DFT results

LDA run on Nb2CSi (Pmmn) finished: DOS near EF (about ±0.2 eV) = 0.594 states/eV per atom
Vashishta (force field) run on 4H-SiC (#186), -1.5% (0001) biaxial strain finished: strain energy = 6.781 meV atom⁻¹, average in-plane normal stress (+ tensile, − compressive) = -7.287 GPa
GGA-PBEsol run on WC-type CrC, -1% (0001) biaxial strain finished: cell volume per atom = 8 A^3/atom
r²SCAN run on W3TaSi8 (#139) finished: DOS near EF (about ±0.4 eV) = 0.213 states/eV per atom
GGA-PBEsol run on Ti2WAl5 (Pmm2) finished: E_f = -0.3 eV atom⁻¹
LDA run on TiNiAl2 (Fm-3m) finished: DOS near EF (about ±0.2 eV) = 1.046 states/eV per atom, Fermi-surface average of vF = 2.064 10⁵ m/s, largest single-site spin moment (m_max) = 0.000 Bohr magnetons
SevenNet-l3i5 (machine-learned potential) run on Ca2FeSbO6 (P21/m), at 3 GPa (remark: not the ground state) finished: cell volume per atom = 12 A^3/atom
r2SCAN+D3(BJ) run on Li2CuBr3 (P-3m1) (remark: doubtful) finished: directionally averaged hole effective mass (harmonic mean) = 2.051 m_0
PET-OMat-S (machine-learned potential) run on Mo4GaSe8 (F-43m), -0.8% biaxial strain in the (001) plane finished: cell volume per atom = 21 A^3/atom [experimental value: unstrained Mo4GaSe8 (F-43m): volume = 20.17 Å³/atom (diffraction)]
GGA-PBEsol run on Cu2Pt (#225) (remark: doubtful) finished: DOS near EF (about ±0.2 eV) = 0.410 states/eV per atom, Fermi-surface average of vF = 3.032 10⁵ m/s
PW91 run on ZrS (#129) finished: DOS near EF (about ±0.2 eV) = 0.626 states/eV per atom, Fermi-surface average of vF = 5.349 10⁵ m/s
GGA-PBEsol run on SnTi2BaO6 (#123) finished: lowest ω_opt(Γ) (< 0 if imaginary) = -171.0 1/cm
GGA-PBEsol run on Cd3ZnS4 (#8), +3% strain applied along the [001] axis finished: theoretical direct gap Eg,dir = 1.111 eV
HSE03 run on cubic TiBaO3, -1.2% strain applied along the [110] axis finished: theoretical Eg = 2.9 eV [experimental value: unstrained TiBaO3 (Pm-3m): band gap = 3.41 eV (thermal gap from high-temperature equilibrium conductivity (above 600 C), conductivity minimum vs PO2)]
BLYP run on ZrHfSi2O8 (Imm2) finished: effective mass of electrons = 1.25 m_0
revPBE run on Cu3IrTi4 (#123) finished: cell volume per atom = 15 A^3/atom